Comparing methods with experiment: volume

Tl2SrO4 (Pnma): calculated: r2SCAN meta-GGA 14.52 Å³/atom; r2SCAN+rVV10 14.36 Å³/atom; HSE06 hybrid DFT 14.36 Å³/atom | expt.: 14.27 Å³/atom (diffraction); 14.30 Å³/atom (diffraction)
C6H10Cu4I4N8S2 (P-1): calculated: r2SCAN+rVV10 14.35 Å³/atom | expt.: 14.90 Å³/atom (100 K, diffraction)
Zr6CCl14 (Cmce): calculated: r2SCAN+rVV10 24.09 Å³/atom; r2SCAN meta-GGA 24.89 Å³/atom | expt.: 24.31 Å³/atom (diffraction)
K2CdO2 (Pbcn): calculated: r2SCAN meta-GGA 19.07 Å³/atom; DFT (PBEsol) 18.8 Å³/atom; r2SCAN+D3(BJ)-ATM 18.79 Å³/atom; DFT (PBE) 19.95 Å³/atom; HSE06 hybrid DFT 19.29 Å³/atom | expt.: 19.20 Å³/atom (diffraction)
CrFeP (Pnma): calculated: DFT (PBE) 11.3 Å³/atom; r2SCAN meta-GGA 11.45 Å³/atom | expt.: 11.55 Å³/atom (diffraction)
Gd4Si3S12 (P21/c): calculated: r2SCAN meta-GGA 23.52 Å³/atom | expt.: 22.93 Å³/atom (diffraction)
SrTm2O4 (Pnma): calculated: r2SCAN meta-GGA 13.98 Å³/atom; r2SCAN+rVV10 13.82 Å³/atom | expt.: 14.26 Å³/atom (diffraction)
NaTl-type LiGa: calculated: RPBE 16.15 Å³/atom; DFT-LDA 14.01 Å³/atom; r2SCAN meta-GGA 14.69 Å³/atom; WC 14.88 Å³/atom; DFT (PBE) 15.33 Å³/atom | expt.: 14.67 Å³/atom (diffraction); 14.54 Å³/atom (diffraction)
Ni11As8 (P41212): calculated: r2SCAN meta-GGA 13.34 Å³/atom | expt.: 13.56 Å³/atom (diffraction)
C10H11BrO (P21): calculated: r2SCAN+rVV10 9.43 Å³/atom | expt.: 9.86 Å³/atom (100 K, diffraction)
C18H6F10 (P-1): calculated: r2SCAN+rVV10 10.58 Å³/atom | expt.: 11.31 Å³/atom (183 K, diffraction)
C13H6F3I2N (P212121): calculated: rVV10 13.51 Å³/atom; HSE06+D3 14.15 Å³/atom; r2SCAN+D3(BJ) 13.7 Å³/atom; DFT-LDA 12.77 Å³/atom | expt.: 13.91 Å³/atom (120 K, diffraction)
NbO(PO4) (Pnma): calculated: r2SCAN meta-GGA 13.09 Å³/atom | expt.: 14.25 Å³/atom (diffraction)
BaBiSe3 (P212121): calculated: r2SCAN meta-GGA 31.22 Å³/atom; r2SCAN+rVV10 30.28 Å³/atom; r2SCANh 31.35 Å³/atom | expt.: 30.14 Å³/atom (diffraction)
cubic Cu3B7O13Br boracite: calculated: r2SCAN meta-GGA 8.89 Å³/atom; r2SCAN+U 8.9 Å³/atom | expt.: 8.90 Å³/atom (diffraction)
FeTe2O5Cl (P21/c): calculated: r2SCAN+U+rVV10 15.98 Å³/atom | expt.: 16.14 Å³/atom (291 K, diffraction)